DFT (PBE) run on Mg2Cd2S3Te (P3m1, trigonal) finished: formation energy per atom = -0.9 eV/atom
DFT (PBEsol) run on GaTlF4 (I-4m2, tetragonal) finished: lowest zone-centre optic mode frequency (negative when imaginary) = -31.10 cm^-1
PET-OMAD-S (machine-learned potential) run on ordered Zr0.5Hf0.5Si (Pmmm, orthorhombic) (remark: without LO-TO splitting) finished: ω_max(Γ) = 348 cm^-1
DFT (LDA) run on MoZrN2 (P3m1, trigonal), applied [0001]–[1-100] shear of +3.38% finished: calculated E_gap = 0.0 eV
DFT (PBEsol) run on SnCd2Se2Te (P3m1, trigonal), pressurized to 1.5 GPa finished: N(E) within ~0.2 eV of EF = 0.126 states/eV per atom
PET-MAD-S 1.6 (machine-learned potential) run on ordered PbS0.5Se0.5 (P4/mmm, tetragonal) finished: total energy with respect to the R-3m-ordered phase = 7.098 meV per atom
GW (G₀W₀@PBE) run on Ba2ScTaO6 (Pmm2) finished: calculated E_gap = 2.8 eV; vs lab value: Ba2ScTaO6 (Fm-3m): band gap 4.66 eV (powder, diffuse reflectance)
PET-MAD-S 1.6 (machine-learned potential) run on ordered Si0.5Ge0.5 (Pmma, orthorhombic), (100) plane strained biaxially by -1.2% (remark: without LO-TO splitting) finished: ω_max(Γ) = 488 cm^-1; vs lab value: Si0.5Ge0.5 (diamond-type random alloy, Fd-3m): highest zone-centre phonon 490 cm⁻¹ (film, 300 K, Raman scattering)